Computed values

Calculations on AlCuAgPt (Pmmm) (at 3 GPa) with DFT-PBEsol yield a unit-cell parameter a of 3.568 Å, a b of 3.845 Å, a cell parameter along the c axis of 4.065 Å, a density of 11.72 g/cm³, an average distance from each atom to its closest neighbor of 2.623 Å and a shortest center-to-vertex distance in the Cu coordination polyhedron of 2.623 Å.
Calculations on CuAu (Pm-3m) with DFT-PBEsol yield a formation energy from the elements of -0.05 eV per atom. When CuAu (phase not stated) is measured, the formation enthalpy is -4.46 kcal/mol (298.15 K).
With DFT-PBEsol, we obtain for Zn2SnGeO6 (R3) an electron effective mass of 0.20 m_0.
With DFT-r2SCAN, we obtain for MoTiS₃ (P2₁/m) a shortest center-to-vertex distance in the Mo coordination polyhedron of 2.342 Å and a longest Mo bond length in the first coordination shell of 2.782 Å.
With PW91, we obtain for FeTiO₃ (R3c) (remark: doubtful) a density of states within about 0.2 eV of the Fermi energy of 0.424 states/eV per atom and a spin polarization P close to the Fermi level of -100 %.
With optB86b-vdW, we obtain for a 2D slab of chromium tribromide (CrBr₃) (biaxial strain ε∥ = +1%) an ionisation energy of 6.39 eV.
With DFT-PBEsol, we obtain for GaTlZnO₄ (R3m) (+0.75% equibiaxial strain in (101̄0)) a volume of 12.3 A^3/atom.
With AM05, we obtain for rock-salt yttrium monoselenide (Fm3̄m) a volume of 23.1 A^3/atom. Measurements on YSe (Fm-3m) find a volume of 23.19 Å³/atom (diffraction).
With DFT-r2SCAN, we obtain for Sn₂Si₄C₃Ge₃ (Cm) (+2.4% equibiaxial strain in (010), other strain components zero) a density of states within about 0.4 eV of the Fermi energy of 0.162 states/eV per atom, a strain-induced change in total energy of 16.05 meV atom⁻¹ and a mean in-plane stress (negative in compression) of 6.047 GPa.
With DFT-PBE, we obtain for SiO2 (P6222) a lowest zone-center optical phonon frequency (negative if imaginary) of -56.74 cm-1, an ε∞ (isotropic average) of 2.354, a directionally averaged long-wavelength refractive index of 1.534 and a signed birefringence (nε − nω) of 0.006. When it is measured, the refractive index is 1.54 (high (β) quartz, at 589 nm, mean index, high-temperature form) and the size of the birefringence is 0.007 (high quartz, at 589 nm). When SiO2 (amorphous) is measured, the electronic permittivity is 2.25.
Calculations on Hf₂Si₂SO₇ (Cm) (under +1.8% shear between [100] and [010]) with DFT-PBE yield a strain-induced change in total energy of 0.612 meV atom⁻¹ and a tangential stress of 0.864 GPa.
With DFT-PBE, we obtain for FeCoNi2 (P-3m1) a unit-cell parameter a of 2.498 Å, a cell parameter along the c axis of 8.196 Å, a density of 8.708 g/cm³ and an average distance from each atom to its closest neighbor of 2.495 Å.
Calculations on ordered CdSe₀.₅Te₀.₅ (P3m1) (+0.75% equibiaxial strain in (0001)) with SevenNet-l3i5 (machine-learned potential) yield a volume of 33.5 A^3/atom.
Calculations on cubic spinel germanium nitride with DFT-PBEsol yield a unit-cell parameter a of 8.248 Å, a density of 6.485 g/cm³, an average distance from each atom to its closest neighbor of 1.930 Å, a shortest center-to-vertex distance in the N coordination polyhedron of 1.904 Å and a longest N bond length in the first coordination shell of 1.996 Å. Experiment gives it a = 8.213 Å (powder, X-ray diffraction) and a density of 6.57 g/cm³ (γ, spinel).
With DFT-HSE06, we obtain for ordered In₀.₆Ga₀.₄P₀.₆As₀.₄ (Imm2) (+0.75% equibiaxial strain in (010)) a calculated minimum direct band gap of 1.274 eV.
Calculations on SnZnMgO₄ (Imma) with DFT-PBEsol yield an electron effective mass of 0.28 m_0.